Computed values

DFT (LDA) predicts that S₆Se₂VW₃ in P3m1 (under 4 GPa pressure) has a net magnetization of 0.03 μB/atom. DFT-PBEsol gives B₂CuO₆Si in R3̄ a net magnetization of 0.10 μB/atom. DFT-r2SCAN gives Fe₃GaC₂ (iron gallium carbide) in P6₃/mmc a net magnetization of 0.63 μB/atom. DFT-r2SCAN predicts that intermetallic Co₃Sn₄ in R3̄m has a net magnetization of 0.23 μB/atom. DFT (LDA) gives intermetallic Pt₃Co₂ in Cmmm a net magnetization of 0.98 μB/atom. DFT (LDA) gives Cu₃F₈Te in C222 (remark: doubtful: the smearing may have much effect on the result) a net magnetization of 0.07 μB/atom. DFT-HSE06 predicts that intermetallic EuMg₂La in Fm3̄m has a net magnetization of 1.86 μB/atom. DFT-PBEsol predicts that CdCrIO₆ in P3̄1c has a net magnetization of 0.33 μB/atom. DFT-HSE06 predicts that CrCsS₇Sb₂ in C2 has a net magnetization of 0.27 μB/atom. OFR2 gives intermetallic TaIrNi₂ in P4/mmm (same cell size and shape as TaCoNi₂) a net magnetization of 0.00 μB/atom. BLYP gives Fe₂Sb₃ (iron antimonide) in R3̄c (+1.5% (0001) biaxial strain) a net magnetization of 0.24 μB/atom. DFT-HSE06 predicts that rutile nickel difluoride (remark: not the ground state) has a net magnetization of 0.67 μB/atom. Experimentally, unstrained AlB2Fe2 (orthorhombic AlB2Fe2 type, Cmmm) has a saturation moment per atom of 0.5 μB (powder, SQUID magnetometry). DFT-r2SCAN predicts that AlB₂Fe₂ MAB phase (+1.6% (001) biaxial strain) has a net magnetization of 0.58 μB/atom. BEEF-vdW gives intermetallic Zr₂IrCo in R3̄m (shear strain of +1.5% between the [110] and [001] directions) a net magnetization of 0.00 μB/atom. DFT-PBEsol predicts that Mn2Fe5Ga in I4/mmm (remark: doubtful) has a net magnetization of 1.27 μB/atom. DFT-HSE06 gives CrMn3S6 in R-3 a net magnetization of 0.90 μB/atom. DFT-r2SCAN gives intermetallic Pt₆Mn₅Cu in C2/m (remark: not the ground state) a net magnetization of 1.87 μB/atom. DFT-r2SCAN predicts that cubic strontium nickelate (remark: doubtful) has a net magnetization of 0.27 μB/atom. DFT (LDA) gives 1T-vanadium(IV) selenide in P3̄m1 (under 0.5 GPa pressure) a net magnetization of 0.00 μB/atom. TM predicts that intermetallic Co₉ZnGa₂ in P4/mmm has a net magnetization of 1.08 μB/atom. DFT-PBEsol gives K₂NaUCl₆ (potassium sodium uranium chloride) in Fm3̄m a net magnetization of 0.30 μB/atom. HSE12s gives ordered Ag₂FeSnSe₃.₅S₀.₅ in Pm a net magnetization of 0.00 μB/atom. PBEsol+SOC predicts that DyCuNiGe₂ (dysprosium copper nickel germanide) in I4̄m2 has a net magnetization of 0.93 μB/atom. As measured, unstrained Cr2Te3 (P-31c) has a net moment of 0.8 μB/atom (from magnetisation measurements). AM05 gives dichromium tritelluride in R3̄ (same cell size and shape as Ti₂Te₃) a net magnetization of 1.21 μB/atom.